Calculated properties

| formula | symmetry | system | method | remark | result | observed |
|---|---|---|---|---|---|---|
| F9 In1 Sc2 | Cmmm | - | PBEsol | - | me* 0.98 m0 | - |
| cubic SrTiO3 | Pm-3m | at 12 GPa | GW (G₀W₀@PBE) | - | computed lowest direct band-gap energy E_dir 3.735 eV | SrTiO3 (perovskite, Pm-3m) at ambient pressure: smallest direct gap 3.75 eV (ellipsometry) |
| 10H-SiC | P3m1 | -2% uniaxial strain along [0001] | HSE06@PBE | - | computed band gap 2.84 eV | unstrained SiC (phase not stated): band gap 2.3 eV (298 K, one of two polymorphs) |
| Ag3 Al3 Ni2 | P4mm | on the lattice of Ni2Cu3Al3 | PBEsol | - | near-Fermi-level density of states (DOS, window half-width ≈ 0.2 eV) 0.302 states/eV per atom | - |
| C4 Nb3 Ta1 | R-3m | on the lattice of Zr3TaC4 | PBE | - | mean NN distance 2.316 Å; average of the 6 shortest interatomic distances from the Nb site 2.329 Å | - |
| Ag1 Nb1 | P4/mmm | +3% biaxial strain in the (001) plane, other dimensions held | PBE | - | computed band gap 0.00 eV | - |
| low cristobalite (SiO2) | - | at 10 GPa | PBEsol | doubtful | harmonic mean of the directional hole effective masses 1.609 m0 | - |
| Al1 As3 Ga2 | I-4m2 | +3% biaxial strain in the (001) plane | r2SCAN | - | cell volume per atom 23.6 Å3/atom | - |
| Hf1 Se2 Te2 Zr1 | Pm | -1.6% uniaxial strain along [001] | r²SCAN+rVV10 | - | near-Fermi-level density of states (DOS, window half-width ≈ 0.2 eV) 0.168 states/eV per atom | - |
| Pb2 Pd1 | I4/mcm | - | PET-OMat-S (machine-learned potential) | - | cell volume per atom 24.5 Å3/atom | volume 22.95 Å³/atom (diffraction) |
| Hf2 O8 Ti1 V1 | C2/m | - | r2SCAN | - | maximum spin magnetic moment on a single atom 0.993 μ_B | - |
| Ir1 Nb1 O8 Ru2 | Cmm2 | +1% uniaxial strain along [001] | PBE | - | near-Fermi-level density of states (DOS, window half-width ≈ 0.4 eV) 0.466 states/eV per atom | - |